Computed values

crystal	symmetry	expt.	functional	result
MnAl2VTeSe4	Pm	-	DFT-HSE06	calculated smallest direct gap 0.69 eV
CaFeRuO4	#14	-	r2SCAN+U	calculated smallest direct gap 0.31 eV
Zn5Fe18O32	#82	-	r2SCAN+U	calculated smallest direct gap 2.00 eV
Ag2Ge2RuS5	Amm2	-	r2SCAN+rVV10	calculated smallest direct gap 0.98 eV
BeAlO(PO4)	#62	-	DFT-HSE06	calculated smallest direct gap 8.12 eV; density ρ 3.23 g/cm³; signed distance to the hull of all other phases (positive above) 60 meV atom⁻¹
Bi2CrSbS6	#11	-	r2SCAN+rVV10	calculated smallest direct gap 1.40 eV
SrSiN2	I-42d	SrSiN2 (P21/c): optical gap = 4.2 eV (roughly, at an unstated temperature)	DFT-HSE06	calculated smallest direct gap 4.79 eV
GdBrCl	R3m	-	DFT-HSE06	calculated smallest direct gap 1.67 eV
RbLiHfTeO6	#146	-	DFT-HSE06	calculated smallest direct gap 4.54 eV; calculated energy gap including spin-orbit interaction 4.51 eV
copper oxysulfate	#15	Cu2O(SO4) (dolerophanite, C2/m): density = 4.17 g/cm³ (measured specific gravity)	DFT-HSE06	calculated smallest direct gap 3.72 eV; density ρ 4.55 g/cm³; signed distance to the hull of all other phases (positive above) 49 meV atom⁻¹
LaAl3Te6	C2/m	-	r2SCAN+rVV10	calculated smallest direct gap 1.58 eV
Sc2Be3SiC4	#164	-	DFT-HSE06	calculated smallest direct gap 0.44 eV
ordered Ge0.5Si0.5Se2	#14	-	r2SCAN+rVV10	calculated smallest direct gap 2.21 eV
VO	Pmmn	VO (Fm-3m): density = 5.55 g/cm³ (298 K)	DFT-HSE06	calculated smallest direct gap 3.59 eV; density ρ 5.64 g/cm³
SrGePN3	#166	-	DFT-r2SCAN	calculated smallest direct gap 2.39 eV
CrCl2	I41/a	-	DFT-HSE06	calculated smallest direct gap 3.47 eV
K2MnTe2	#72	-	DFT-HSE06	calculated smallest direct gap 3.42 eV
Sr2ZnGeS5	#14	-	r2SCAN+rVV10	calculated smallest direct gap 2.73 eV
Rb5K4Pt2C4I5	#12	-	DFT-HSE06	calculated smallest direct gap 1.82 eV
HgCdTeSe	#160	-	DFT-HSE06	calculated smallest direct gap 0.40 eV
LuIrO4	#12	-	DFT-r2SCAN	calculated smallest direct gap 0.69 eV
CaCrSb	#129	-	r2SCANh	calculated smallest direct gap 0.74 eV; density ρ 4.73 g/cm³; signed distance to the hull of all other phases (positive above) -46 meV atom⁻¹
Rb2SrBeH6	C2/m	-	DFT-r2SCAN	calculated smallest direct gap 3.94 eV
Mg4Si2O7(OH)2	Imm2	-	DFT-HSE06	calculated smallest direct gap 6.15 eV